Simulation summary

| crystal | symmetry | system | experiment | theory | result |
|---|---|---|---|---|---|
| ScNb5Sn2 | P-4m2, tetragonal | - | - | PBEsol | computed band gap 0.00 eV |
| Cu2SiTe3 | Cc, monoclinic | temperature: 300 | - | Boltzmann equation in PET-MAD, on a structure that the potential relaxed and DFT didn't | average lattice thermal conductivity at 300 K from the Boltzmann transport equation with a machine-learned potential 6.62 W/(m·K); largest principal value of the lattice thermal conductivity tensor at 300 K (machine learning interatomic potential, phonon BTE) 6.97 W/(m·K); lowest principal lattice thermal conductivity (LTC) at 300 K from a phonon BTE calculation with a machine learning potential (MLP) 6.06 W/(m·K); max-to-min anisotropy ratio of the phonon thermal conductivity at 300 K from BTE calculations with a machine-learned force field 1.15; isotropic average of κl at 300 K in the absence of isotopic disorder (MLFF-based Boltzmann transport calculation) 6.74 W/(m·K); average fractional linewidth Γ/ω at T = 300 K from the phonon BTE with an ML potential 1.27 % |
| MgHf6N8 | Fm-3m | - | - | r2SCAN | average volume per atom 11.8 Å³ per atom |
| TiNbO4 | Pnc2 | double counting: following, bands: r2scan, kelvin: 600, wavelength: 633 | - | r2SCAN+DMFT at 600 K with no U on the anions, paramagnetic, at long wavelengths | long-wavelength refractive index from DMFT 2.62 |
| KNbMo2Si6N12 | P6_3/mcm, hexagonal | - | - | HSE06 | computed band gap 2.32 eV |
| Li3Nd2BiTe2O12 | I41/acd | - | - | r2SCAN | modulus of elasticity in shear 65 GPa; elastic modulus 165 GPa |
| ZnGaAlGeN4 | I-4, tetragonal | temperature: 600, bands: hse06, doping: 21 | - | r2SCAN's bands fitted to HSE06's (with spin-orbit coupling) | HSE06+SOC band gap of the bands used (negative for band overlap) 3.68 eV |
| Ti3Nb4WC8 | R-3m | - | - | r2SCAN | modulus of elasticity in shear 217 GPa; elastic modulus 525 GPa |
| Sc4TiTaMo4C10 | R-3m, rhombohedral | - | - | r2SCAN | volumetric mass density 6.89 g/cm³; E_hull (compound itself excluded from the hull) 13 meV per atom; crystal binding energy relative to isolated atoms 6.93 eV per atom; DOS(EF) 0.46 per eV per atom |
| PtSn3S8 | P4_332, cubic | - | - | HSE06+D3 | computed band gap 2.47 eV |
| Tl2MgNiAl4F18 | P-1 | - | - | r2SCAN | enthalpy of formation -3.42 eV per atom |
| CsTa(BO3)2 | R-3m, rhombohedral | - | - | HSE06 | computed minimum vertical gap between the valence and conduction bands 4.56 eV; computed E_gap with SO coupling 4.52 eV |
| Fe2Ni | P-3m1, trigonal | (0001) surface plane | - | r2SCAN | WF 3.86 eV |
| CsBaSb | P6_3/mmc, hexagonal | (11-24) surface plane | - | r2SCAN | E_surf 0.28 J/m^2 |
| perovskite MnVO3 | Pnma | double counting: following, bands: r2scan, kelvin: 600, wavelength: 5000 | - | r2SCAN+DMFT at 600 K with no U on the anions, paramagnetic, from the conductivity under 0.5 eV | plasma energy from the DMFT conductivity integrated up to 0.5 eV 2.61 eV |
| AgTaO3 | R-3c, rhombohedral | - | - | G0W0 from r2SCAN, with spin-orbit coupling where it matters, averaged at 300 K, over all directions | G0W0 avg. electron mass m* 0.53 m₀ |
| PtHfS4 | P2/m, monoclinic | - | - | r2SCAN+rVV10 | magnetic moment 0.00 μB/atom |
| CuAl3O2N2 | P-3m1, trigonal | - | - | r2SCAN+rVV10 | computed band gap 2.96 eV |
| Mn2PtO6 | P4_2/mnm, tetragonal | - | - | r2SCAN+U | average volume per atom 9.8 Å³ per atom |
| AlTaO4 | I4_1md, tetragonal | - | AlTaO4 (C2/m): volume 11.73 Å³/atom (diffraction) | r2SCAN, at 300 K with vibrations | equilibrium volume at 300 K (r2SCAN + phonons) 10.40 Å³ per atom |
| BSCl | P6_3mc, hexagonal | temperature: 300, grain: 20 | - | Boltzmann equation in PET-MAD, on a structure that the potential relaxed and DFT didn't | proportion of lattice thermal conductivity due to interband phonon tunnelling at 300 K (Boltzmann transport, machine-learned interatomic potential) 0.16 %; 4ph share of the total scattering rate of heat-carrying phonons at 300 K (phonon BTE with an ML potential) 4.6 %; phonon mean free path at 50% cumulative lattice thermal conductivity at 300 K (BTE, machine-learning potential) 40.7 nm; MLIP lattice thermal conductivity in the a direction at 300 K from the phonon BTE 48.17 W/(m·K); κL along b at 300 K (BTE, MLIP) 48.17 W/(m·K); κph ∥ c (300 K, BTE, ML potential) 1.27 W/(m·K) |
| Ba2AuAs | R-3m, rhombohedral | - | - | HSE06 | computed minimum vertical gap between the valence and conduction bands 1.10 eV |
| Hf3AsSe2 | P-62m, hexagonal | - | - | r2SCAN+rVV10 | enthalpy of formation -1.29 eV per atom |
| BePtO3 | R-3c, rhombohedral | temperature: 300 | - | r2SCAN | largest eigenvalue of κ_lat (r2SCAN, phonon BTE, T = 300 K) 29.31 W/(m·K); direction-averaged phonon thermal conductivity of the isotopically pure crystal at 300 K from the Boltzmann transport equation with r2SCAN 25.22 W/(m·K); relative weight of four-phonon processes in the scattering of heat-conducting phonons at 300 K (r2SCAN Boltzmann transport) 10.6 %; phonon mean-free-path at a normalised accumulated thermal conductivity of 0.5 at 300 K (Peierls–Boltzmann equation, r²SCAN) 70.1 nm; κ_lat along the a axis at 300 K from the phonon Boltzmann equation in r2SCAN 23.00 W/(m·K); κ_lat,b (300 K, BTE, r2SCAN) 23.00 W/(m·K) |
| MnGe7O16 | Cmmm, orthorhombic | - | - | HSE06 | magnetic moment 0.00 μB/atom |
| NiPdRh2O6 | R3, rhombohedral | - | - | r2SCAN+U | magnetic moment 0.00 μB/atom |
| Nb2SiTe4 | P2_1/c, monoclinic | - | - | HSE06 | computed minimum vertical gap between the valence and conduction bands 0.59 eV |
| MgSnP2 | P-4m2, tetragonal | (110) surface plane | - | r2SCAN | E_surf 0.80 J/m^2 |
| Cu9Al3Ge | P-42m, tetragonal | - | - | r2SCAN | magnetic moment 0.00 μB/atom |
| Mg3Mo5Rh4 | P4/mmm | - | - | r2SCAN | volumetric mass density 8.81 g/cm³; E_hull (compound itself excluded from the hull) 61 meV per atom; crystal binding energy relative to isolated atoms 4.83 eV per atom; DOS(EF) 0.60 per eV per atom |
| Sc3Pd7Au2 | P4/mmm, tetragonal | spin-orbit: if heavy | - | the Boltzmann equation for a metal (r2SCAN, scaled by Ziman's formula, with PBEsol's spin-orbit correction) | electrical resistivity due to phonon scattering at 77 K in the Ziman approximation, using r2SCAN with any correction for spin-orbit interaction 0.93 uOhm cm |
| Sc2Ni2SnTe | P-4m2, tetragonal | (113) surface plane, spin-unpolarized | - | r2SCAN+rVV10 | E_surf 1.71 J/m^2 |